Computed values

BN (P-6m2)
functional: r²SCAN+rVV10
remark: without LO-TO splitting
highest zone-center phonon: 1375 cm-1
measured: BN (hexagonal, AA' stacking, P63/mmc): highest zone-centre phonon = 1367 cm⁻¹ (infrared spectroscopy)

rock-salt BaO (Fm-3m), at 2 GPa
functional: r²SCAN
mean lattice thermal conductivity at 300 K: 4.909 W/(m K)
mean lattice thermal conductivity at 300 K with a single isotope of each element: 4.920 W/(m K)
measured: BaO (Fm-3m) at ambient pressure: thermal conductivity = 2.3 W/(m K) (300 K)